First-principles data

r²SCAN+U run on DyMoO3 [Pnma] finished: B0 = 189 GPa
r2SCAN run on ScW4C5 [P6_3/mmc] finished: B0 = 343 GPa
r2SCAN run on Hf2Ti5N9 [C2/m] finished: B0 = 266 GPa
r2SCAN run on tau-manganese aluminum finished: B0 = 97 GPa
r²SCAN+rVV10 run on CuNOF4 [Cc] finished: B0 = 33 GPa
PBEsol run on MgAlTi6N8 [Fm-3m] finished: B0 = 279 GPa
r2SCAN run on GdAlSiO [R-3m] finished: B0 = 96 GPa
r2SCAN run on BaCd2Sb2 [Pnma] finished: B0 = 38 GPa
r²SCAN+U run on Ba6HgMn4O15 [R32] finished: B0 = 101 GPa
r2SCAN run on Zr2OsPtSb2 [I-42d] finished: B0 = 154 GPa
r2SCAN run on bismuth pyrotitanate [Cc] finished: B0 = 120 GPa
r²SCAN+rVV10 run on PbGe2O6 [P-31m] finished: B0 = 196 GPa
r2SCAN run on CaTiTa3V2Co2Ru4Sb7 [R3m] finished: B0 = 132 GPa
r2SCAN run on KZr5N6 [P-3m1] finished: B0 = 181 GPa
r2SCAN run on Zr8Al4C11 [R-3m] finished: B0 = 212 GPa
r2SCAN run on La5Bi2O12 [C2/m] finished: B0 = 121 GPa
r2SCAN run on CsBa5Ta4Nb2O18 [P4/mmm] finished: B0 = 190 GPa
r2SCAN run on Ta8WRe3Au12 [P4mm] finished: B0 = 218 GPa
r2SCAN run on Sm3Cu2O6 [I4/mmm] finished: B0 = 156 GPa
r²SCAN+rVV10 run on copper dialuminide [Cmce] finished: B0 = 104 GPa; vs measured: CuAl2 (I4/mcm): bulk modulus 113.4 GPa (4.2 K, ultrasonic pulse-echo)
r²SCAN+rVV10 run on Rb5Li8Mg6H8F17 [Amm2] finished: B0 = 63 GPa
r2SCAN run on KPdF5 [P2_12_12_1] finished: B0 = 24 GPa
PBEsol run on MgZn2Al2Ge2 [P-3m1] finished: B0 = 64 GPa
r2SCAN run on Ba2ZrWO6 [Fm-3m] finished: B0 = 178 GPa